vdW-DF2 predicts that Co2NiAl3 (Cmmm) has a total magnetic moment per atom of 0.16 μ_B/atom.
optPBE-vdW predicts that MoCo3 (Pmmn) has a total magnetic moment per atom of 0.34 μ_B/atom.
HSE06 predicts that a gadolinium monosilicide(010) slab (Pnma) (7.7 Å slab) has a total magnetic moment per atom of 3.77 μ_B/atom.
HSE06 gives a L21 MnFe2Ge(110) slab (7.9 Å slab) a total magnetic moment per atom of 2.26 μ_B/atom.
PBEsol predicts that a Fe3Co2Pd(101) slab (P4/mmm) (10.4 Å slab) has a total magnetic moment per atom of 2.04 μ_B/atom.
HSE12 predicts that a slab model of the (100) surface of platinum monoboride (≈8 Å thick, Pt → Co substitution at the outermost Pt sites) has a total magnetic moment per atom of 0.48 μ_B/atom.
TPSS predicts that CrFe2Al (F-43m) has a total magnetic moment per atom of 1.61 μ_B/atom. As measured, CrFe2Al (L2_1, Fm-3m) has a saturation moment per atom of 0.417 μB.
MS0 gives Cr4AgZnTe8 (F-43m) a total magnetic moment per atom of 0.83 μ_B/atom.
LDA gives the (010) surface of Sc2MnFeCGe2 (Cm) (3.7 Å film) a total magnetic moment per atom of 0.42 μ_B/atom.
PBEsol gives the (11-20) surface of CoAuIn (P3m1) (6.7 Å film) a total magnetic moment per atom of 0.51 μ_B/atom.
r²SCAN gives the (11-20) surface of CoAl (P3m1) (6.7 Å film) a total magnetic moment per atom of 0.78 μ_B/atom.
PBEsol predicts that the (100) surface of UAsS (P4/nmm) (5.7 Å film) has a total magnetic moment per atom of 0.74 μ_B/atom.
PBEsol gives a slab model of the (001) surface of La2SnO (approximately 9 Å thick, indexed in the ordered unit cell, with Pr on the outermost La sites) a total magnetic moment per atom of 0.51 μ_B/atom.
PBEsol gives CrB-type manganese monoboride a total magnetic moment per atom of 0.82 μ_B/atom. In the lab, it shows a saturation moment per atom of 0.77 μB (10 K, vibrating-sample magnetometry).
HSE06 predicts that a HoOH(110) slab (F-43m) (5.5 Å slab) has a total magnetic moment per atom of 1.33 μ_B/atom.
HSE06 predicts that a slab model of the (10-10) surface of BaRh2In (approximately 12 Å thick, indexed in the ordered unit cell, with Co on the outermost Rh sites) has a total magnetic moment per atom of 0.46 μ_B/atom.